crystal	symmetry	case	method	remark	result	experiment
cubic CuHg3	Fm-3m	-	DFT-LDA	-	E_f 0.2 eV per atom	-
cubic Sr2PbZrO6	Fm-3m	-	SCAN	-	average electron effective mass 0.37 mₑ	-
orthorhombic YAgSTe	Pmm2	-	PET-OMat-S+D3(BJ) (machine-learned potential)	-	lowest q = 0 optical phonon frequency ν_opt (minus sign if imaginary) 65.43 cm⁻¹	-
tetragonal Hf2GeSiO8	I-4	-	DFT (PBEsol)	doubtful	directionally averaged hole effective mass (harmonic mean) 1.401 mₑ	-
rhombohedral InGaSc2N4	R3m	+3% biaxial strain parallel to (0001)	DFT (PBE)	-	a-axis lattice constant 3.539 Å; cell length c 32.89 Å; density 4.614 g cm⁻³; mean distance to the closest neighbouring atom 2.083 Å; shortest Ga nearest-neighbour distance 1.951 Å; d_max from Ga to its first coordination shell 2.123 Å	-
GeSi3	P3m1	at 4 GPa	GFN1-xTB (tight binding)	-	cell volume per atom 22 Å^3/atom	-
zinc-blende InSb	F-43m	-	DFT (r2SCAN)	-	Vickers hardness (empirical model) 3.384 GPa; polycrystalline longitudinal elastic wave velocity vl 3.626 km/s; shear sound speed (polycrystalline) 2.005 km/s; Debye characteristic temperature from elastic data 202.9 K	Vickers hardness 220 kgf/mm² (sphalerite, square pyramid, H50), longitudinal speed of sound 3.4 km/s, transverse speed of sound 1.91 km/s (293 K), Debye temperature 207 K
orthorhombic MnFeNiO4	Imma	pressurized to 7.5 GPa	DFT (PBEsol)	-	DOS near EF (about ±0.4 eV) 0.375 states/eV per atom; maximum spin magnetic moment on a single atom 3.319 μB	-
ZrS2	-	2D sheet, uniaxial ε = -1.5% along the shortest lattice translation	DFT (r2SCAN)	-	electron affinity 5.3 eV	-
tetragonal YSc2N3	I4/mmm	+2.4% equibiaxial strain in (001), other strain components zero	PET-OMat-S (machine-learned potential)	-	strain energy per atom 17.86 meV per atom; half-trace of the in-plane stress tensor (compression negative) 8.824 GPa	-
NiZnGa2	P-3m1	-	PET-MAD-S 1.6 (machine-learned potential)	-	lowest q = 0 optical phonon frequency ν_opt (minus sign if imaginary) 90.76 cm⁻¹	-
rhombohedral Mg2TiHfO6	R3	-	PBEsol0	-	calculated energy gap 6.2 eV	-
monoclinic Hf2Ti3MoN6	Cm	-	SevenNet-0 (machine-learned potential)	-	cell volume per atom 10 Å^3/atom	-
Zr4ZnGeC2	P-6m2	-	SevenNet-0 (machine-learned potential)	-	cell volume per atom 17 Å^3/atom	-
rhombohedral AgAuCd2Bi2	R3m	-	DFT (PBE)	-	DOS near EF (about ±0.2 eV) 0.366 states/eV per atom	-
B20 MnSi	P213	-	DFT (r2SCAN)	doubtful: the run may have ended in a false, metastable or unconverged electronic or spin state	DOS near EF (about ±0.2 eV) 0.522 states/eV per atom; spin polarization near the Fermi level 7.45 %; maximum spin magnetic moment on a single atom 2.061 μB	ordered moment 0.4 μB (cubic B20, for Mn, 0 K)
tetragonal VO2	I4/mmm	-	DFT (r2SCAN)	-	DOS near EF (about ±0.4 eV) 0.305 states/eV per atom; spin polarization near the Fermi level 98.44 %; single-crystal elastic constant C11 81.23 GPa; single-crystal elastic constant C12 83.55 GPa; single-crystal elastic constant C13 82.32 GPa; single-crystal elastic constant C33 132.0 GPa	-
orthorhombic Ti8CN7	Cmmm	+1% biaxial strain parallel to (001)	DFT (r2SCAN)	-	cell volume per atom 10 Å^3/atom	-
tetragonal SbTe4	P4/mcc	+1.6% biaxial strain parallel to (001)	DFT (PBEsol)	-	cell volume per atom 31 Å^3/atom	-
CrTiCN	Cm	+3.6% biaxial strain in the (001) plane	SCAN	-	DOS near EF (about ±0.4 eV) 0.119 states/eV per atom; maximum spin magnetic moment on a single atom 2.399 μB	-
tetragonal ordered Ga0.75Al0.25	I4/mmm	pressurized to 8 GPa	DFT (PBE)	-	DOS near EF (about ±0.2 eV) 0.389 states/eV per atom; Fermi-surface average of vF 14.90 10⁵ m/s	-
R8 Ge	-	-	DFT (r2SCAN)	-	a-axis lattice constant 9.888 Å; cell length c 5.909 Å; density 5.785 g cm⁻³; mean distance to the closest neighbouring atom 2.465 Å	Ge (diamond, Fd-3m): density 5.32 g/cm³ (298 K)
MgPb4S3Se2	Cm	-	DFT (r2SCAN)	-	shortest S nearest-neighbour distance 2.625 Å; d_max from S to its first coordination shell 3.149 Å	-
rock salt HfN	Fm-3m	-	MS2	-	DOS near EF (about ±0.2 eV) 0.298 states/eV per atom; Fermi-surface average of vF 11.07 10⁵ m/s; VRH shear modulus G 165.9 GPa; Hill-averaged Young's modulus 419.1 GPa; single-crystal elastic constant C11 648.2 GPa; single-crystal elastic constant C12 118.0 GPa	shear modulus 174 GPa (rock salt), Young's modulus 420 GPa (ceramic, 298 K, 5% porosity), C11 679 GPa (295 K, neutron scattering), C12 119 GPa (rock salt)
hexagonal GaBC	P-6m2	keeping the AlBC lattice	DFT (PBE)	-	DOS near EF (about ±0.2 eV) 0.188 states/eV per atom; Fermi-surface average of vF 10.09 10⁵ m/s	-
HfSTe	-	2D sheet	revPBE	-	electron affinity 5.1 eV	-
rhombohedral BiCrO3	R32	-	DFT (PBE)	doubtful: it includes the strain energy of another functional's geometry	E_f -1.3 eV per atom	-
rhombohedral NaNbO3	R3m	+6.75% shear deformation between [1-100] and [11-20]	HSE06@PBE	doubtful: the cells may differ in a second way, such as a distortion that only some of them made, so their differences needn't come from the stated change	calculated energy gap 3.9 eV	unstrained NaNbO3 (Pbcm): band gap 3.48 eV
Ta2Si3C2Ge3	R3m	-	SCAN	-	DOS near EF (about ±0.2 eV) 0.495 states/eV per atom	-
orthorhombic NbWHf2Ge8	Pmmm	-	PET-OMAD-S (machine-learned potential)	-	E_f -0.3 eV per atom	-
orthorhombic Mg3CdN2I2	Cmm2	+1.6% [010] uniaxial strain	DFT (PBEsol)	-	cell volume per atom 22 Å^3/atom	-
tetragonal Pb2ZrTiO6	P4mm	-	DFT (PBEsol)	without LO-TO splitting	highest-frequency Γ mode without LO–TO splitting 763 cm⁻¹	-